Computed values

PBEsol predicts that the (110) face of Heusler FeCo$_{2}$Ga (4.0 Å slab) has an average distance from each atom to its closest neighbor of 2.347 angstrom, a distance between the top and bottom atomic planes of the slab of 2.431 angstrom and a minimum interatomic distance of 2.307 angstrom.
r2SCAN gives the (010) face of orthorhombic Cr$_{3}$C in Pnma (6.6 Å slab) (remark: doubtful) a total magnetic moment per atom of 0.47 Bohr magnetons per atom.
r2SCAN predicts that NbRu2Li in Fm-3m has a lattice parameter a of 6.079 angstrom, a volumetric mass density of 8.928 g/cm^3, an average distance from each atom to its closest neighbor of 2.632 angstrom and an average distance d$_{avg}$ from Li to the 8 nearest atoms of 2.632 angstrom.
HISS predicts that the (10-10) surface of HfZr2Ru3 in P-3m1 (3.9 Å film) has a theoretical band gap E$_{g}$ of 0.00 eV.
r2SCAN gives V3Mo3Si2 in R32 a volume of 13.6 Å^3/atom.
PBEsol predicts that Cl incorporated on the F sublattice in cubic KCuF$_{3}$ in Pm$\bar{3}$m (x_Cl = 8.33%) has a density of electronic states g(E) within roughly 0.4 eV on either side of the Fermi level of 0.322 states/eV per atom.
LAK gives BeCu3S4 in P-43m (remark: doubtful: it includes the strain energy of another functional's geometry) an E$_{mix}$ (ref. BeS and CuS, both F$\bar{4}$3m) of 28.95 meV atom⁻¹.
HSE12s predicts that the (010) face of orthorhombic NiPS in Pca2$_{1}$ (11.0 Å slab) (remark: doubtful: it includes the strain energy of another functional's geometry) has a surface energy γ of -0.01 J/m².
M06-SX predicts that orthorhombic Cu$_{2}$SiSeTe$_{2}$ in Cmc2$_{1}$ has an optical transition energy (median) of 4.298 eV.
PBEsol+DMFT gives Cu incorporated on the Cd sublattice (site 1 of 3) in trigonal ordered Mg$_{0.125}$Cd$_{0.875}$O in P3m1 (x_Cu = 14.3%) a maximum long-time d-shell magnetic moment in the paramagnetic phase of 0.944 Bohr magnetons and a max. instantaneous d moment of 0.977 Bohr magnetons.
PET-OMat-S (machine-learned potential) predicts that Ru3Pt5 in P4/mmm has a bulk modulus B of 253 GPa.
PBEsol predicts that the (11-20) surface of CoAl in P3m1 (6.7 Å film) has a work function Φ of 4.25 eV.
MS0 gives the (001) face of orthorhombic PBr$_{5}$ in Pbcm (8.4 Å slab) an ionization energy of 6.25 eV.
PET-OMat-S (machine-learned potential) gives a neutral P vacancy in trigonal Ga$_{3}$BN$_{3}$P in P3m1 (32-atom supercell, referenced to the pure elements) a defect formation energy of 3.36 eV.
r2SCAN predicts that a neutral N vacancy (next to 2 Hf, 1 Ti and 3 Zr) in tetragonal ordered Hf$_{0.25}$Zr$_{0.5}$Ti$_{0.25}$N in I$\bar{4}$m2 (periodic cell with 32 atoms) has a density of electronic states g(E) within roughly 0.4 eV on either side of the Fermi level of 0.373 states/eV per atom.
HSE06 predicts that BaCuSi2O6 in I4/mmm has a theoretical occupied-unoccupied gap of 3.726 eV and a max. atomic spin moment m$_{s}$ of 0.743 Bohr magnetons.
PET-OMat-S (machine-learned potential) predicts that a neutral Mg vacancy (next to 3 Rh) in Ba4Mg2RhCu in P-6m2 (32-atom cell, from the pure elements) has a defect formation energy of 0.96 eV.
HSE12s predicts that the (10-10) surface of YbPdPb in P-62m (20.3 Å film) has a theoretical band gap E$_{g}$ of 0.00 eV.
r2SCAN+rVV10 gives a neutral Ga vacancy (next to 1 In and 3 Te) in a sheet of In2GaTeSe2 (36-atom cell, from the pure elements) (remark: doubtful: it includes the strain energy of another functional's geometry) a defect formation energy of 2.31 eV.
AM05 gives S substituting for O (next to 2 Fe and 2 Ti) in FeTi2O5 in P-1 (1 in 20) a total spin magnetic moment of the cell of 0.036 Bohr magnetons and a max. atomic spin moment m$_{s}$ of 3.543 Bohr magnetons.
SevenNet-0 (machine-learned potential) gives Zn incorporated on the Si sublattice in tetragonal BaCuAlSi$_{2}$ in I$\bar{4}$m2 (1/10 substitution) an energy of substitution of 0.17 eV.
r2SCAN predicts that the (11$\bar{2}$0) face of rhombohedral BaNiCu$_{2}$ in R3m (4.2 Å slab) has a density of electronic states g(E) within roughly 0.2 eV on either side of the Fermi level of 0.570 states/eV per atom.
LAK predicts that MgHg2S3 in Cmc21 (remark: doubtful: it includes the strain energy of another functional's geometry) has an E$_{form}$ of -0.60 eV per atom.
r2SCANh gives GaAl3N4 in R3m a theoretical widest band gap in the vicinity of the Fermi level of 4.173 eV and a theoretical occupied-unoccupied gap of 4.173 eV. Experiment gives Al0.75Ga0.25N (alloy, wurtzite, P63mc) a band gap of 5.25 eV (film, 300 K, deep-UV photoluminescence).
PET-MAD-S 1.6 (machine-learned potential) gives tetragonal Nb$_{2}$Si in I4/mcm a volume of 16.4 Å^3/atom.
HSEsol predicts that orthorhombic KNbO$_{3}$ has a theoretical band gap E$_{g}$ of 3.51 eV.
PBEsol gives the (11$\bar{2}$0) face of trigonal YbAl$_{2}$Si$_{2}$ in P$\bar{3}$m1 (4.1 Å slab) (remark: doubtful: the gap is so narrow that the bands may be crossed or inverted) a theoretical band gap E$_{g}$ of 0.10 eV.
r2SCAN predicts that Hg4SrZn3O8 in R-3m has a volume of 14.9 Å^3/atom.
HSE06 gives the (110) face of CsCl-type RhZn (6.3 Å slab) (remark: doubtful: it includes the strain energy of another functional's geometry) a surface energy γ of 1.84 J/m².
LDA predicts that a neutral Ag vacancy in orthorhombic AgBiSBr$_{2}$ in Cmcm (30-atom supercell, referenced to the pure elements) (remark: doubtful: it includes the strain energy of another functional's geometry) has a defect formation energy of 0.67 eV.
LDA predicts that a (101)-oriented film of WGe$_{2}$ (thickness of about 12 Å, with substitution of the outermost Ge by As) has a theoretical band gap E$_{g}$ of 0.00 eV.
PBEsol predicts that the (100) face of tetragonal YSc$_{2}$N$_{3}$ in P4/nmm (8.2 Å slab) has a surface energy γ of 2.57 J/m².